Calculated properties

- orthorhombic Co1 Ge3 Ni5 (Amm2): r2SCAN magnetization M 0.12 μ_B/atom
- Rb2CoF4 (I4/mmm), +2% uniaxial strain along [110], other dimensions held: r2SCAN magnetization M 0.43 μ_B/atom
- orthorhombic S8 V1 W1 Zr2 (Pmm2): rev-vdW-DF2 magnetization M 0.09 μ_B/atom
- L10 RhMn (P4/mmm), on the lattice of PtMn: PBEsol magnetization M 0.00 μ_B/atom
- tetragonal I1 O1 Pu1 (P4/nmm): rVV10 magnetization M 1.67 μ_B/atom
- monoclinic Se4 Ti3 (C2/m), [010]–[001] shear strain: +3.6%: HSE06 (remark: doubtful) magnetization M 0.14 μ_B/atom
- hexagonal Au5 Pu1 (P6/mmm): HSE06 magnetization M 0.93 μ_B/atom
- hexagonal Fe3 Sn1 (P6₃/mmc), uniaxially strained by +1% along [11̄00]: AM05 magnetization M 1.66 μ_B/atom; vs lab value: unstrained Fe3 Sn1 (P63/mmc): saturation moment per atom = 1.7 μB (single crystal, 2 K, SQUID magnetometry)
- trigonal Ag1 Cr1 I6 Rb2 (P3̄m1), ferromagnetic: PBEsol magnetization M 0.30 μ_B/atom
- tetragonal Co1 N5 Zr4 (I4/m), ferromagnetic: OFR2 magnetization M 0.24 μ_B/atom
- tetragonal Ga1 Mn1 Sn1 (I4/mmm), ↑↓↑↓ spin stacking of (001) planes: r2SCAN magnetization M 0.00 μ_B/atom
- monoclinic B2 Mn5 (C2/c): PBEsol magnetization M 0.25 μ_B/atom
- Ru4Ir3RhCo2 (C2): r2SCAN magnetization M 0.32 μ_B/atom
- tetragonal Ag2 Cu2 O3 (I4₁/amd), at 3 GPa: r2SCAN (remark: doubtful) magnetization M 0.28 μ_B/atom
- rhombohedral Mg1 O6 V2 Zr1 (R3), ↑↓↑↓ spin stacking of (0001) planes: HSE12 magnetization M 0.00 μ_B/atom
- CrGaAl2 (I4/mmm): BEEF-vdW magnetization M 0.00 μ_B/atom
- cubic B1 Pb1 Tm3 (Pm3̄m), fixed Tm₃PbC cell: PBEsol magnetization M 0.93 μ_B/atom
- NaMoIn2F6 (Fm-3m): PBEsol magnetization M 0.30 μ_B/atom
- cubic Ba2 Mn1 Mo1 O6 (Fm3̄m): PBEsol magnetization M 0.36 μ_B/atom
- cubic Co1 Ga1 Hf1 Pd1 (F4̄3m): PBEsol+SOC magnetization M 0.11 μ_B/atom
- CaCe3Se4 (Cmmm): HSE06 magnetization M 0.42 μ_B/atom
- hexagonal Co1 In1 S7 Y3 (P6₃): r2SCAN magnetization M 0.17 μ_B/atom
- orthorhombic manganese disulphide (MnS₂) (Fmm2): PBEsol+SOC magnetization M 0.72 μ_B/atom
- B20 manganese monogermanide: AM05 magnetization M 0.95 μ_B/atom; vs lab value: saturation moment per atom = 1 μB (cubic B20 (FeSi type), ceramic, high-field magnetisation)